crystal; symmetry; system; functional; remark; calculated electronic band gap [eV]; measured
InAlB2P4; Pmm2; at 10 GPa; GW (G0W0@HSE06); -; 0.84; -
SeO2; Pmc21; -; DD-r²SCANH; -; 6.38; -
CuAgB2S4; I-4; +2.4% biaxial strain in the (100) plane, other dimensions held; DFT-PBEsol; -; 1.91; -
Hf2Sn2Se5S3; Cm; -; TM; -; 0.83; -
LaZn2InGe; Imm2, no. 44; -; DFT-HSE06; -; 0.00; -
BaPO3; Fm-3m; -; vdW-DF2; -; 0.85; -
Mg4SnSe2Te3; R3m, no. 160; biaxial ε_∥ = -1%, (0001) plane; DFT-HSE06; -; 0.35; -
AuGaTeSe; I212121; -; DFT-r2SCAN; -; 0.00; -
GeS; P3m1, no. 156; (0001) in-plane biaxial strain of +2%, no out-of-plane cell relaxation; DFT-HSE06; -; 1.19; unstrained GeS (phase not stated): band gap = 1.65 eV (indirect, bulk)
CaPN; P21/m, no. 11; -; PBE0; -; 0.20; -
Ag2SnSeTe2; Cmc21; -; HISS; -; 0.97; -
Pb2O3; P21/c, no. 14; -; GAM; -; 1.17; -
Ge4SeTe3; P4/mmm, no. 123; -; LDA (VWN); doubtful: the gap is so narrow that the bands may be crossed or inverted; 0.04; -
MgCdTe2; P-4m2, no. 115; -; AM05; -; 1.55; -
Nb3WO8; Pm-3m, no. 221; uniaxial strain ∥ [111]: +2.4%, transverse dimensions constant; DFT-r2SCAN; -; 0.00; -
In2PAs; R3m, no. 160; (0001) in-plane biaxial strain of +3%, no out-of-plane cell relaxation; DFT-HSE06; -; 0.40; -
In3GaSb4Se4; Cm, no. 8; -; HSE06+D3(BJ); -; 1.37; -
Sn2GeSi; Pmm2; -2.25% uniaxial strain along [010], other dimensions held; DFT-HSE06; -; 0.00; -
TiAl; P21/m, no. 11; -; HSEsol; -; 0.00; TiAl (P4/mmm): band gap = 0 eV (metallic, no gap)
AgCu2InS4; I-42m, no. 121; lattice parameters set to AgCu2GaS4 values; DFT (LDA); -; 0.00; -
NaH3N3C3O3Cl; R3m, no. 160; -; HISS; -; 7.14; -
K5AuBr4; C2/m; on the lattice of K5AuCl4; DD-PBE0; -; 5.32; -
CaMgHf2O6; Imm2, no. 44; -; DFT-HSE06; -; 5.45; -
Ti2MoGe2; C2/m, no. 12; -; DFT-HSE06; -; 0.00; -